Simulation summary

Within DFT (PBEsol), YCuOTe in P4/nmm is found to have a calculated density of 6.827 g/cm³, an average nearest-neighbour interatomic distance of 2.436 Å, a length of lattice vector a of 3.946 Å, a unit cell dimension c of 9.247 Å and an average of the 4 shortest interatomic distances from the Te site of 2.628 Å.

AgCu₂Al in Pmm2, orthorhombic was studied in SCAN+rVV10, where its formation energy equals -0.1 eV per atom.

C54-titanium disilicide was studied in DFT-LDA, where its electronic density of states near the Fermi level (within about 0.2 eV) equals 0.376 states/eV per atom.

Within r2SCAN meta-GGA, YAgOSe in R3̄m, rhombohedral is found to have a formation energy of -2.1 eV per atom.

HfZr₂Ru₃ in P4/mmm, tetragonal (uniaxial [001] strain of -4.5%, laterally clamped) was studied in r2SCAN meta-GGA, where its average nearest-neighbour interatomic distance equals 2.770 Å, its minimum distance from Hf to its nearest neighbors equals 2.765 Å and its d_max from Hf to its first coordination shell equals 2.765 Å.

Within DFT (PBEsol), KLi₂P in R3̄m, rhombohedral (remark: doubtful) is found to have a one-third of the trace of the high-frequency dielectric tensor of 5.934 and a long-wavelength index of refraction (isotropic average) of 2.436.

Within sX-LDA, lead diselenide (PbSe₂) in I4/mcm, tetragonal is found to have a theoretical bandgap energy of 0.0 eV.

Within BEEF-vdW, LiZrRhSi in F4̄3m, cubic (remark: without LO-TO splitting) is found to have an ω_max(Γ) of 462 cm-1.

CuPt-ordered GaAlAs2 in R3m (at 1 GPa) was studied in DD-RSH-CAM, where its theoretical bandgap energy equals 1.9 eV.

Within DFT (PBEsol), Al2B6N5P3 in P3m1 is found to have a Hill shear modulus of 137.2 GPa, a Young's modulus (Voigt–Reuss–Hill average) of 338.0 GPa, a c11 of 382.2 GPa, a c12 of 129.7 GPa, a c13 of 74.61 GPa and a c33 of 583.2 GPa.

BeZn₂Te₃ in Imm2, orthorhombic was studied in HSE06+BSE, where its n(589 nm) with excitonic effects equals 3.232.

In the lab, unstrained NbRh3 (Pm-3m) shows a volume of 14.34 Å³/atom (diffraction). Within r²SCAN-L, NbRh₃ in Pm3̄m, cubic ((110) biaxial strain, ε = +3%) is found to have a mean atomic volume of 15 Å³ per atom.

SnCdS₂ in R3̄m, rhombohedral was studied in DFT-LDA, where its mean atomic volume equals 21 Å³ per atom.

Within HSE06 hybrid DFT, In₄GeSb₂Te in I4̄2m, tetragonal is found to have a theoretical bandgap energy of 0.3 eV.

MoCu2Al in P4mm was studied in HSE03, where its electronic density of states near the Fermi level (within about 0.2 eV) equals 0.353 states/eV per atom and its average electron speed at the Fermi level equals 5.576 10⁵ m/s.

Within B3LYP+SOC, BeGaAlSe₄ in I4̄, tetragonal (biaxially strained by +1.6% in the (001) plane, cell otherwise fixed) (remark: without LO-TO splitting) is found to have an ω_max(Γ) of 449 cm-1.

Within DFT (PBEsol), ordered Cd₀.₈Mg₀.₂S₀.₂Te₀.₈ in R3m, rhombohedral is found to have a formation energy of -0.5 eV per atom.

trilithium niobate (Li₃NbO₄) in I4/mmm, tetragonal (under 3 GPa) was studied in GW (G₀W₀@PBEsol), where its theoretical minimum direct band gap equals 2.848 eV.

Ba₂SrTeO₆ in R3̄, rhombohedral was studied in DFT-LDA, where its formation energy equals -2.7 eV per atom.

Within PBEsol+DMFT, Fe₂Ni₃Pd in P4/mmm, tetragonal is found to have a max. long-lived d moment (PM state) of 2.309 μB and a highest instantaneous on-site magnetic moment of the d electrons of 2.632 μB.

Within r2SCAN meta-GGA, V4GaGe in P4/mmm (+2% biaxial strain in the (001) plane) is found to have an electronic density of states near the Fermi level (within about 0.2 eV) of 0.783 states/eV per atom, a strain energy of 11.32 meV atom⁻¹ and an average in-plane stress (tensile positive) of 6.218 GPa.

Zr3PtRh2Zn3 in P-62m was studied in TM, where its formation energy equals -0.7 eV per atom.

TaVGa in Imma, orthorhombic was studied in MACE-MPA-0 (machine-learned potential), where its bulk modulus K equals 172 GPa.

In the lab, MgTe (F-43m) at ambient pressure shows a band gap of 3.5 eV (quoted in the Experimental column of Table 1). MgTe in P42/mnm (at 0.5 GPa) was studied in DFT (PBEsol), where its theoretical minimum direct band gap equals 2.390 eV.

Within MACE-MPA-0 (machine-learned potential), ordered Mg₀.₅Zn₀.₅O in P4/mmm, tetragonal is found to have a mean atomic volume of 10 Å³ per atom.

Within DFT-LDA, Nb₂Ag in I4/mmm, tetragonal (remark: doubtful) is found to have an average electron speed at the Fermi level of 5.004 10⁵ m/s.

Within HSE06 hybrid DFT, ordered Ga₀.₂Sc₀.₆Al₀.₂N in P1, triclinic is found to have a formation energy of -1.4 eV per atom.

Within r2SCAN meta-GGA, Ta₄Nb₇Mo in I4/mmm, tetragonal is found to have a mean atomic volume of 18 Å³ per atom.

MgPd3Ni2 in P-3m1 was studied in DFT (PBEsol) (remark: without LO-TO splitting), where its ω_max(Γ) equals 318 cm-1.

Within HSEsol+SOC, Hf₂V₃Pt in R3̄m, rhombohedral (uniaxial [0001] strain of +1.5%, laterally clamped) is found to have an electronic density of states near the Fermi level (within about 0.2 eV) of 0.575 states/eV per atom, a strain energy of 3.801 meV atom⁻¹ and an axial stress under uniaxial loading (tensile positive) of 5.187 GPa.

Within DFT (PBEsol), scheelite lutetium orthoniobate is found to have a hole effective mass (harmonic mean over directions) of 1.919 mₑ.

Within SevenNet-0 (machine-learned potential), Ca₂HgO₃ in R3̄m, rhombohedral is found to have a lowest optical-branch frequency at the BZ center (negative for an imaginary mode) of 83.99 cm-1.